Q: What does Tersoff (force field) give for 27H-carborundum?
A: The V/N is 10 Å³/atom.
When SiC (R3m) is measured, the volume is 10.36 Å³/atom (diffraction).